Computed values

PbTaNbV2O11 [R3m], +2% biaxial (0001) strain at constant perpendicular cell length / r²SCAN / mean distance to the nearest neighbour: 1.811 Å / shortest distance from Ta to its first shell of neighbours: 1.961 Å / longest distance from Ta to its first shell of neighbours: 2.006 Å
AuCu [Pm-3m], in the unit cell of PdCu / PBEsol / density of states within about 0.2 eV of the Fermi level: 0.280 states/eV per atom / mean Fermi velocity: 11.44 10⁵ m/s / elastic constant C11: 265.3 GPa / elastic constant C12: 266.2 GPa / elastic constant C44: 127.5 GPa
MgAl2P2 [P6_3/mmc] / r²SCAN / volume: 19.4 Å³/atom
CdSnSTe [P1] / r²SCAN (remark: doubtful: it includes the strain energy of another functional's geometry) / formation energy: -0.39 eV/atom
C6H3F3 [C2/c], pressure: 4.5 GPa / SevenNet-l3i5+D3(BJ) (machine-learned potential) (remark: doubtful: it relaxed to a cell whose proportions differ from the given one's by over 8%) / volume: 8.5 Å³/atom; vs lab value: C6H3F3 (C2/c) at ambient pressure: volume = 11.65 Å³/atom (233 K, diffraction)
LaLiCdAs2 [P3m1] / PBEsol / mean electron effective mass: 0.43 m_e
elpasolite Cs2NaYbCl6 / HSE06 / lattice constant a: 10.74 Å / density: 3.614 g/cm³ / mean distance to the nearest neighbour: 2.845 Å / shortest distance from Cl to its first shell of neighbours: 2.580 Å / longest distance from Cl to its first shell of neighbours: 2.791 Å; vs lab value: a = 10.677 Å (elpasolite (cubic K2NaAlF6 type), powder X-ray diffraction)
Sc2CdGa2 [P4/mbm] / PBEsol / volume: 19.0 Å³/atom
CuGaTe2 [Pm], +1.6% (001) biaxial strain / r²SCAN+D3(BJ) / volume: 26.3 Å³/atom
AuInSe2 [R-3m] / PBEsol+D3(BJ) (remark: doubtful: it includes the strain energy of another functional's geometry) / formation energy: -0.21 eV/atom
BeCdHgSe3 [Cm] / HSE06 / mean distance from the Se site to its first shell of neighbours: 2.402 Å
PuGa2 [P6/mmm], +0.75% (11-20) biaxial strain / r²SCAN / density of states within about 0.2 eV of the Fermi level: 0.952 states/eV per atom / mean Fermi velocity: 2.450 10⁵ m/s / spin polarisation near the Fermi level: 46.03 % / largest spin moment on one atom: 5.332 μB / energy relative to the unstrained cell: 0.621 meV/atom / mean in-plane stress, positive in tension: 1.001 GPa
Ru6Cd5P [Immm] / PET-OMat-S (machine-learned potential) / lowest optical phonon at the zone centre (negative if imaginary): 17.07 cm⁻¹
CdSnP2 [Amm2] / r²SCAN / density: 4.717 g/cm³ / mean distance to the nearest neighbour: 2.506 Å / lattice constant a: 8.385 Å / lattice constant b: 8.329 Å / lattice constant c: 11.82 Å; vs lab value: CdSnP2 (chalcopyrite, I-42d): density = 4.86 g/cm³ (from lattice constants)
TiMoTaO6 [P-31c], [11-20] axis strained uniaxially by -3% / r²SCAN / volume: 11.2 Å³/atom
LiCdInSe3 [Cm], +3% (010) biaxial strain / rSCAN / computed band gap: 1.33 eV
2H-InAgO2 [P63/mmc] / HSEsol / computed band gap: 1.57 eV; vs lab value: InAgO2 (α, delafossite, R-3m): band gap = 1.9 eV
CdHgZn6Te8 [Cm], +3% uniaxial strain along [010] / r²SCAN / volume: 30.6 Å³/atom
TlCdCrBr6 [P312] / rMS-RPBEl / largest spin moment on one atom: 2.985 μB
LiHg2TlSe4 [I-42m] / HSE06 / computed band gap: 0.86 eV
Ir7Sn [Fm-3m] / r²SCAN+SOC / density of states within about 0.2 eV of the Fermi level: 0.745 states/eV per atom
Sn4Ge10SiC [P1], -2.25% biaxial (001) strain at constant perpendicular cell length / r²SCAN / energy relative to the unstrained cell: 13.61 meV/atom / mean in-plane stress, positive in tension: -4.162 GPa
TaNb5C3S6 [Cm] / rev-vdW-DF2 / density of states within about 0.4 eV of the Fermi level: 0.291 states/eV per atom
Ni6SiGe [R-3m], +1% uniaxial strain along [0001] / r²SCAN / mean transverse strain: -0.248 %
La2CuAu3Sn4 [P-4m2], +1.6% biaxial (110) strain at constant perpendicular cell length / MACE-MPA-0 (machine-learned potential) / energy relative to the unstrained cell: 6.248 meV/atom / mean in-plane stress, positive in tension: 2.450 GPa
Al2Se3S2 [Cm], -1% uniaxial strain along [010] / PBEsol / mean electron effective mass: 0.60 m_e
InNbP2O8 [C2/m] / PBEsol (remark: doubtful: two programs disagree under PBEsol) / hole mass (harmonic mean over directions): 2.409 m_e
HfTaSnS6 [P3m1], in the unit cell of HfTaSnSe6 / HSE06+D3(BJ) / computed band gap: 0.00 eV
Hf3CdC [Cmcm] / PBEsol (remark: without LO-TO splitting) / highest zone-center phonon frequency: 610 cm-1
Mn2Co3NiAu2N [Fmm2], -0.75% (001) biaxial strain / PBEsol+DMFT / largest lasting moment of a d shell in the paramagnet: 3.579 μB / largest instantaneous moment of a d shell: 3.741 μB
Mg2Ta2O7 [C2/m], on the lattice of Mg2V2O7 / B3LYP / computed band gap: 5.25 eV
Be3HgS4 [P-43m] / SevenNet-0 (machine-learned potential) / volume: 17.4 Å³/atom